DFT results

formula	symmetry	system	observed	theory	result
Co3Ga	I4/mmm, No. 139	-	-	SevenNet-0 (machine-learned potential)	atomic volume 11.5 A^3/atom
RuGa2	Fddd, No. 70	biaxially strained by +1.5% in the (001) plane	-	r2SCAN	strain-induced change in total energy 5.374 meV per atom; mean biaxial stress (tension positive) 4.208 GPa
zinc selenide	-	under an applied pressure of 1 GPa	ZnSe (F-43m) at ambient pressure: volume 22.55 Å³/atom (diffraction)	HSE06	atomic volume 22.8 A^3/atom
MgPd2Ga	Fm-3m, No. 225	-	-	WC	atomic volume 14.9 A^3/atom